DFT results

1. ordered Hf0.5Ti0.5O2 [Pc], +0.5% (001) biaxial strain: PET-OMat-S (machine-learned potential) strain energy 0.558 meV/atom, average in-plane stress (σ_xx + σ_yy)/2 (tensile > 0) 1.555 GPa
2. Si3C [R3m], -1.5% uniaxial strain parallel to [1-100]: PBE average strain perpendicular to the loading direction 0.245 %
3. ordered GaTe0.5Se0.5, isolated sheet, uniaxial strain of +1.5% parallel to the shortest primitive vector: r²SCAN (remark: doubtful) ionisation energy 5.81 eV
4. ZrWS4 [Pc]: PBE theoretical band-gap energy 0.00 eV
5. cubic Laves phase HfNi2: PET-OMat-S (machine-learned potential) VRH shear modulus G 69.87 GPa, E_Hill 184.8 GPa, second-order elastic constant C11 248.3 GPa, second-order elastic constant C12 136.3 GPa, second-order elastic constant C44 80.99 GPa, polycrystalline Poisson's ratio ν (Hill average) 0.323
6. antifluorite Mg2Ge [Fm-3m]: AM05 atomic volume 21.6 Å³/atom
7. ordered Mg0.5Cd0.5SnP2 [I-4], +2% (001) biaxial strain: HSE06@PBE theoretical band-gap energy 1.46 eV
8. Nb3TiC3Si [P3m1]: LDA (remark: doubtful: it includes the strain energy of another functional's geometry) E_form -0.73 eV/atom
9. LaYAl2O6 [R32]: LDA E_form -3.66 eV/atom
10. W2MoTaN4 [P3m1], -3.6% uniaxial deformation along [1-100], cell otherwise fixed: PBEsol D(E) averaged from about 0.2 eV below to about 0.2 eV above E_F 0.300 states/eV per atom, stress along the uniaxial loading direction (positive for tension) -27.00 GPa
11. ThGeO4 [I4_1/a], +1.5% (001) biaxial strain: PET-OMat-S (machine-learned potential) strain energy 5.139 meV/atom, average in-plane stress (σ_xx + σ_yy)/2 (tensile > 0) 4.170 GPa
12. Bi2O2Se [I4/mmm], -0.8% (110) biaxial strain: PBEsol strain perpendicular to the (110) plane 0.478 %
13. 4H-SiC, +1% (11-20) biaxial strain: LDA average electron effective mass 0.36 m0 [experimental value: unstrained SiC (4H, P63mc): electron mass = 0.36 m_e (conductivity)]
14. murashkoite (FeP): LAK highest spin moment of any atom 1.501 Bohr magnetons [experimental value: ordered moment = 0.46 μB (for Fe, 4.2 K, Fe I site)]
15. BiTaSe4, isolated sheet, -0.5% in-plane uniaxial strain perpendicular to the shortest lattice vector: PBE unit cell dimension a 3.645 Å, cell length b 6.836 Å, average nearest-neighbor distance ⟨d_NN⟩ 2.639 Å, vertical distance between the top and bottom atoms 3.474 Å, smallest first-neighbour distance of tantalum 2.507 Å, first-shell Ta bond distance (max.) 2.675 Å
16. CrFe2Co2Ni7 [P-4m2]: PBEsol ρ 9.027 g/cm3, average nearest-neighbor distance ⟨d_NN⟩ 2.456 Å, unit cell dimension a 3.500 Å, c 10.39 Å, average nearest-neighbor distance at the 12-coordinate Cr site 2.456 Å
17. TlBiSSe [C2/m]: PBE theoretical band-gap energy 0.43 eV [experimental value: TlBiSSe (trigonal layered, hexagonal setting, S/Se disordered, R-3m): band gap = 0.03 eV (2 K, infrared magneto-transmission)]
18. ordered InTe0.5Se0.25S0.25 [P3m1], +1.5% biaxial strain in (0001), no Poisson relaxation: PET-MAD-S 1.6+D3(BJ) (machine-learned potential) strain energy 3.542 meV/atom, average in-plane stress (σ_xx + σ_yy)/2 (tensile > 0) 1.167 GPa
19. Bi2CrIrO6 [P4mm], lattice fixed to that of Bi2CrCoO6: PBEsol (remark: doubtful) D(E) averaged from about 0.2 eV below to about 0.2 eV above E_F 0.125 states/eV per atom, spin polarisation in the vicinity of the Fermi level 59.07 %
20. Fe2PtNi9 [Cmmm], +0.8% uniaxial strain parallel to [100]: PET-OMat-S (machine-learned potential) strain energy 0.533 meV/atom, stress along the uniaxial loading direction (positive for tension) 1.845 GPa
21. MnCo7 [Cmm2]: PBE+D2 theoretical band-gap energy 0.00 eV
22. CdI2-type HfS2, +3% (0001) biaxial strain: MACE-MPA-0+D3(BJ) (machine-learned potential) strain energy 20.24 meV/atom, average in-plane stress (σ_xx + σ_yy)/2 (tensile > 0) 4.673 GPa
23. Mg4Rh6Co3Pd [P6_3/mmc]: PBE highest spin moment of any atom 1.690 Bohr magnetons
24. A15 Cr3Pt, initial symmetry P42/mmc: vdW-DF-C09 D(E) averaged from about 0.2 eV below to about 0.2 eV above E_F 1.473 states/eV per atom